DFT results

Crystal, Symmetry, Case, Method, Remark, Result, experiment
SrC2N2Se2, C2/c, -3.6% uniaxial strain along [001], HSE06@PBE, -, theoretical smallest direct gap 4.241 eV, -
Ga₄P₃N, P-43m, -, GFN1-xTB (tight binding), -, Vickers hardness (empirical estimate) 6.096 GPa; longitudinal speed of sound in a polycrystal 5.617 km/s; transverse speed of sound in a polycrystal 3.183 km/s; elastic Debye temperature 387.6 K, -
Ag2PbGeO4, P-3m1, -, LDA, without LO-TO splitting, highest zone-center phonon frequency 544 cm⁻¹, -
europium iron germanide EuFe₄Ge₂, P4₂/mnm, -, PBE+U, -, volume 15.8 Å³ per atom, -
cubic SrTiO3, Pm-3m, -, GW (G0W0 from PBE), -, theoretical smallest direct gap 3.553 eV, "smallest direct gap 3.75 eV (perovskite, ellipsometry)"
sodium lithium tantalum oxide NaLiTa₂O₄, P-3m1, -, PBE, doubtful, mean electron effective mass 0.80 electron masses, -
TaMoCuAl5, P4/mmm, -, SevenNet-0 (machine-learned potential), -, volume 15.3 Å³ per atom, -
CsAuSe, Cmcm, -, PBE+SOC, -, hole mass (harmonic mean over directions) 0.791 m_e, -
ordered In₀.₅Ga₀.₅Se, -, "atomically thin sheet, +4.8% biaxial strain in its plane", PET-OMat-S (machine-learned potential), -, "energy relative to the unstrained cell 31.53 meV/atom; mean in-plane stress, positive in tension 2.813 N/m", -
lead ruthenium niobium oxide Pb₂RuNbO₆, P4/mmm, -, MACE-MPA-0 (machine-learned potential), without LO-TO splitting, highest zone-center phonon frequency 619 cm⁻¹, -
cubic Nb₃Sn, -, -, PBEsol, -, volume 18.2 Å³ per atom, volume 18.64 Å³/atom (diffraction)
TaNbCN, C2, -, SevenNet-l3i5 (machine-learned potential), -, formation energy -0.61 eV per atom, -
fluorite-type NiSi₂, -, -, PBEsol, -, elastic constant C44 75.81 GPa, -
rocksalt TiN, -, -, PBE, without LO-TO splitting, highest zone-center phonon frequency 504 cm⁻¹, -
greenockite (CdS), -, -1.5% biaxial strain in the (0001) plane, PBE, -, lattice constant a 4.140 Å; lattice constant c 6.928 Å; density 4.665 g/cm³; mean distance to the nearest neighbour 2.554 Å; shortest distance from S to its first shell of neighbours 2.554 Å; longest distance from S to its first shell of neighbours 2.566 Å, "unstrained CdS (P63mc): a = 5.83 Å; unstrained CdS (greenockite, hexagonal, P63mc): density 4.82 g/cm³"
tantalum hafnium chromium antimonide Ta₃Hf₂CrSb₂, Pm, -, SevenNet-0 (machine-learned potential), -, shear modulus (Hill average) 48.12 GPa; Young's modulus (Hill average) 130.9 GPa, -